DFT results

According to PBEsol, Ti3Fe2Zn in P4/mmm (at 2.5 GPa) has a lowest optical phonon at the zone centre (negative if imaginary) of 94.03 cm⁻¹.

According to LDA, PtZnAg2 in P-6m2 has a formation energy of -0.06 eV/atom.

According to r2SCAN, Cs2SnCl3Br in I4mm has a formation energy of -1.78 eV/atom.

At the GLLB-SC level, alpha-silver gallium oxide (-1% uniaxial strain along [11-20]) shows a computed band gap of 1.60 eV. When unstrained AgGaO2 (R-3m) is measured, the optical gap is 2.38 eV (optical onset).

According to r2SCAN, Al3PAsSb in Cm (+6.75% shear strain between [010] and [001]) (remark: without LO-TO splitting) has a highest zone-center phonon of 419 cm-1.

According to PET-OMat-S (machine-learned potential), Nb4InGeN2 in P-6m2 has a volume of 15.2 Å³/atom.

At the r2SCAN+D3(BJ)-ATM level, Sr5MgO6 in C2/m (+3% biaxial strain in the (100) plane, other dimensions held) shows a lowest optical phonon at the zone centre (negative if imaginary) of -137.9 cm⁻¹, a mean electronic relative permittivity of 3.527 and a long-wavelength refractive index (mean over directions) of 1.878.

According to HSE06, HfCoGa5 in P4/mmm has a computed band gap of 0.00 eV.